First-principles data

| Crystal | Symmetry | System | Theory | Remark | Result | observed |
|---|---|---|---|---|---|---|
| trigonal TeP2O6F2 | P-3 | - | SCAN+rVV10 | - | enthalpy of formation -2.2 eV per atom | - |
| rhombohedral silver strontium phosphide Ag4SrP2 | R-3m | - | PBEsol | without LO-TO splitting | maximum zone-center phonon frequency (no LO-TO splitting) 236 1/cm | - |
| CsNaS | P-6m2 | - | AM05 | - | V/N 33 Å^3/atom | CsNaS (P4/nmm): volume 30.43 Å³/atom (diffraction) |
| tetragonal Nb-Mo compound Nb5Mo3 | P4/mmm | (100)-plane biaxial strain: +2% | r²SCAN | - | c-axis lattice parameter 13.27 Å; density 8.957 g/cc; mean distance to the closest neighbouring atom 2.793 Å; shortest Mo–X distance (X in the first shell) 2.782 Å; longest Mo bond length in the first coordination shell 2.827 Å; out-of-plane strain ε⊥ for the (100) orientation -1.348 % | - |
| Ca3Ga3Ge2SbO14 | P321 | - | HSE06 | - | theoretical lowest direct bandgap 5.212 eV | - |
| AuS2Cl | C2221 | - | r2SCAN+D3(BJ) | - | enthalpy of formation -0.3 eV per atom | - |
| monoclinic Ta-Au compound TaAu5 | C2/m | +3% biaxial strain in (001), no Poisson relaxation | r²SCAN | without LO-TO splitting | maximum zone-center phonon frequency (no LO-TO splitting) 141 1/cm | - |
| trigonal lead cadmium tin sulfide PbCdSnS3 | P3m1 | (0001)-plane biaxial strain: -0.75% | MS2 | - | ΔE vs. the undeformed cell 0.916 meV per atom; average of the two in-plane principal stresses (tension taken as positive) -0.747 GPa | - |
| orthorhombic Ta-Nb-Mo compound TaNb2Mo | Immm | - | HSE06 | - | theoretical bandgap energy 0.0 eV | - |
| fcc Cu | - | under uniaxial strain of +1% in the [001] direction | AM05 | - | ab-plane ρ × λ 6.537 10⁻¹⁶ Ω m²; c-axis resistivity–mean free path product 6.519 10⁻¹⁶ Ω m²; ΔE vs. the undeformed cell 0.202 meV per atom; σ (uniaxial, tension positive) 0.741 GPa | - |
| orthorhombic Ti-V-Mo-Co compound TiVMoCo | Imm2 | - | HSEsol | - | V/N 13 Å^3/atom | - |
| tetragonal Ba-Mg-Al-Sn compound BaMgAlSn2 | I-4m2 | - | r²SCAN | - | DOS within ~0.2 eV of EF 0.387 states/eV per atom | - |
| rhombohedral Ga7P2As5 | R3m | - | r²SCAN | - | harmonic mean of the directional hole effective masses 0.158 mₑ | - |
| cubic Ti-Al compound TiAl7 | Fm-3m | - | PBEsol | - | V/N 16 Å^3/atom | - |
| tetragonal Cu-Au-Zn compound CuAu2Zn | P4mm | - | PET-OMat-S (machine-learned potential) | - | V/N 16 Å^3/atom | - |
| triclinic NbS2F2 | P-1 | under 2 GPa pressure | HSE06+D3(BJ) | - | minimum optical phonon frequency ω_min at the Γ point (imaginary modes negative) 129.1 1/cm | - |
| orthorhombic ordered WSi0.5Ge1.5 | Amm2 | - | HSE06 | - | DOS within ~0.2 eV of EF 0.081 states/eV per atom; VRH shear modulus G 180.1 GPa; E_Hill 420.0 GPa; Poisson's ratio from the Hill-averaged bulk and shear moduli 0.166; longitudinal wave speed cL in a polycrystal 6.206 km s⁻¹; vt (polycrystal) 3.927 km s⁻¹ | - |
| cubic strontium hafnium oxide Sr6HfO8 | Fm-3m | - | OFR2 | - | theoretical bandgap energy 3.7 eV | - |
| Ti4NiAg | Cmmm | - | EAM (force field) | doubtful: it relaxed to a cell whose proportions differ from the given one's by over 8% | bulk modulus K 107 GPa | - |
| hexagonal sodium silver gold oxide Na6AgAuO2 | P-6m2 | - | HSE06 | - | density 3.282 g/cc; mean distance to the closest neighbouring atom 2.457 Å; unit-cell parameter a 6.705 Å; c-axis lattice parameter 6.171 Å; ⟨dNN⟩ (Na site, 2-fold coordination) 2.230 Å | - |
| hexagonal cesium lithium telluride CsLiTe | P-6m2 | - | PBEsol | - | V/N 36 Å^3/atom | - |
| Al4N2PAs | Pm | - | PBEsol | without LO-TO splitting | maximum zone-center phonon frequency (no LO-TO splitting) 647 1/cm | - |
| monoclinic Ga2AlP2As | Cm | +1.6% uniaxial deformation along [100], cell otherwise fixed | PBEsol | doubtful | average high-frequency dielectric constant 10.68; directionally averaged long-wavelength refractive index 3.268 | - |
| tetragonal Fr2WOCl5 | I4mm | under 2 GPa pressure | PBEsol | - | DOS within ~0.2 eV of EF 0.408 states/eV per atom | - |